First-principles data

formula, symmetry, system, method, calculated band gap [eV], experimental value
orthorhombic Tl3PS4, "Pnma, no. 62", structure relaxed with r2SCAN+rVV10, hybrid DFT (HSE06), 2.63, "band gap 2.0 eV (from S K emission and absorption edges, error 0.2 eV, X-ray emission and absorption)"
Pb7O4(BO3)Br3, C2/c, on the r2SCAN structure, mBJ, 2.83, -
monoclinic Pb5S2I6, "C2/m, no. 12", structure relaxed with r2SCAN+rVV10, CAM-B3LYP, 4.97, "optical gap 2.0 eV (approximate value, reflection spectra)"
β-UO3, "P21, no. 4", -, r2SCAN+D3, 1.72, band gap 2.17 eV (experimental value quoted from Idriss)